First-principles data

A neutral H interstitial in SiO2 in P1 (24-atom cell, Si-rich) was studied in MACE-MPA-0 (machine-learned potential), where its formation energy equals 2.17 eV.
In experiments on ScAlO3 (Pnma), the volume is 9.30 Å³/atom (293 K, diffraction). Within DFT (PBEsol), the scandium aluminum oxide ScAlO$_3$ in C2/m is found to have an atomic volume of 11.2 Å³/atom.